Calculated properties

At the AM05 level, TaNbN2 (space group P31m) (remark: doubtful: it includes the strain energy of another functional's geometry) shows an E_form of -1.3 eV per atom.

According to MACE-MPA-0 (machine-learned potential), monoclinic ordered ZnSn₀.₅Si₀.₅N₂ (space group #7) has an E_form of -0.4 eV per atom.

At the DFT (PBEsol) level, Si2CGe (space group Pmn21) shows an E_form of 0.3 eV per atom.

According to DFT (PBEsol), ScAlB10N12 (space group Imm2) (remark: doubtful: it includes the strain energy of another functional's geometry) has an E_form of -1.1 eV per atom.

At the DFT (LDA) level, monoclinic ordered Ga₀.₂₅Al₀.₇₅Sb (space group #6) shows an E_form of -0.2 eV per atom.

At the DFT (PBEsol) level, tetragonal FeMn (space group #123) (remark: doubtful) shows an E_form of 0.0 eV per atom.

According to DFT (PBE), Ge2As2O (space group Cmc21) has an E_form of -0.4 eV per atom.

According to r2SCAN+rVV10, SnPtS2Se2 (space group C2/m) (remark: doubtful: it includes the strain energy of another functional's geometry) has an E_form of -0.5 eV per atom.

At the DFT (LDA) level, rhombohedral AlYN₂ (space group #166) (remark: doubtful: it includes the strain energy of another functional's geometry) shows an E_form of -1.7 eV per atom.

According to DFT (PBEsol), monoclinic NbAsP (space group #8) has an E_form of -0.7 eV per atom.

According to AM05, orthorhombic ordered CdSe₀.₅S₀.₅ (space group #31) has an E_form of -0.6 eV per atom.

At the MACE-MPA-0 (machine-learned potential) level, Sn2GeSi (space group R3m) shows an E_form of 0.1 eV per atom.

According to PET-OMat-S (machine-learned potential), trigonal Hf₃CN₂ (space group #164) has an E_form of -1.6 eV per atom.

According to SevenNet-0+D3(BJ) (machine-learned potential), monoclinic ordered Zr₀.₂₅Ti₀.₇₅SO (space group #8) has an E_form of -2.2 eV per atom.

Experiment gives GeBi2Te4 (R-3m) a formation enthalpy of -149.8 kJ/mol (powder, 298 K, EMF of concentration cells). According to rev-vdW-DF2, GeBi2Te4 (space group R3m) has an E_form of -0.2 eV per atom.

At the revPBE+D3(BJ) level, Mg2HgZnO4 (space group Amm2) (remark: doubtful: it includes the strain energy of another functional's geometry) shows an E_form of -1.5 eV per atom.

At the TPSS level, monoclinic Ge₅Si₉ (space group #5) (remark: doubtful: it includes the strain energy of another functional's geometry) shows an E_form of 0.0 eV per atom.

According to r2SCAN+D3(BJ), a 2D sheet of monoclinic HfSSe (space group #12) (1 layer) has an E_form of -1.6 eV per atom.

According to AM05, Cs4IBr3 (space group Im-3m) has an E_form of -2.0 eV per atom.

According to SevenNet-0+D3(BJ) (machine-learned potential), monoclinic ordered Sn₀.₅Si₀.₅O₂ (space group #3) has an E_form of -2.1 eV per atom.

At the DFT (PBE) level, rhombohedral ordered PbS₀.₆Se₀.₄ (space group #166) (remark: doubtful: it includes the strain energy of another functional's geometry) shows an E_form of -0.6 eV per atom.

At the DFT (PBEsol) level, monoclinic ordered NbAs₀.₂₅P₀.₇₅ (space group #5) shows an E_form of -1.0 eV per atom.

At the PET-OMat-S (machine-learned potential) level, AuIn4 (space group C2/m) shows an E_form of -0.1 eV per atom.

According to DFT (r2SCAN), rhombohedral ordered Al₀.₇₅In₀.₂₅Sb₀.₇₅As₀.₂₅ (space group #160) (remark: doubtful: it includes the strain energy of another functional's geometry) has an E_form of -0.3 eV per atom.